* ZrCu$_{3}$NaSe$_{2}$S$_{2}$ (No. 35): DFT (PBEsol) volume 21 A^3/atom
* Y$_{6}$C$_{2}$PS$_{3}$ (No. 12): r2SCAN+SOC volume 20 A^3/atom
* AlIn$_{2}$PAs$_{2}$ (No. 119): DFT (PBEsol) volume 25 A^3/atom
* tetragonal NiMnCaP2 (I-4m2): DFT (r2SCAN) (remark: doubtful: it relaxed to a cell whose proportions differ from the given one's by over 8%) volume 15 A^3/atom
* Zr$_{3}$Te$_{2}$Se (No. 155): DFT (r2SCAN) volume 23 A^3/atom
* SnGe3CSi7 (Cm): PET-OMat-S (machine-learned potential) volume 20 A^3/atom
* CuHf$_{6}$Te$_{2}$ (No. 189): DFT (PBEsol) volume 20 A^3/atom
* VTiGe (No. 129): DFT (PBEsol) volume 15 A^3/atom
* PbZn$_{2}$Hf$_{3}$ (No. 123): hybrid DFT (HSE06) volume 20 A^3/atom
* Pb3SSe2 (C2/c): SevenNet-l3i5 (machine-learned potential) volume 29 A^3/atom
* Bi$_{2}$SrBa$_{3}$S (No. 71): SOGGA volume 41 A^3/atom
* BeMgSi$_{2}$As$_{4}$ (No. 82): DFT (r2SCAN) volume 21 A^3/atom
* InPd$_{3}$NiGd (No. 160): DFT (r2SCAN) volume 17 A^3/atom
* W2NiP3 (C2/m): DFT (r2SCAN) volume 14 A^3/atom
* Sn$_{2}$Ge$_{2}$STe$_{3}$ (No. 2): N12 volume 27 A^3/atom
* Ag3GeTe4 (Pmn21): DFT (PBEsol) volume 30 A^3/atom
* Ni$_{5}$Ru (No. 59): PET-OMat-S (machine-learned potential) volume 11 A^3/atom
* SnZn$_{5}$Li$_{6}$ (No. 71): DFT (PBEsol) volume 15 A^3/atom
* KFr$_{3}$BrCl$_{3}$ (No. 38): hybrid DFT (HSE06) volume 44 A^3/atom
* SnPbSe$_{2}$ (No. 160): rVV10 volume 30 A^3/atom
* ScNi2Ge3 (I4/mmm): PET-OMat-S (machine-learned potential) volume 16 A^3/atom
* Cu$_{4}$Pd (No. 87): DFT (PBEsol) volume 12 A^3/atom [experiment: Cu4Pd (P42/m): volume = 12.44 Å³/atom (diffraction)]
* Bi$_{2}$SnBa (No. 63): DFT (PBEsol) volume 34 A^3/atom
* Ag$_{5}$Pd$_{2}$ (No. 12): DFT (r2SCAN) volume 17 A^3/atom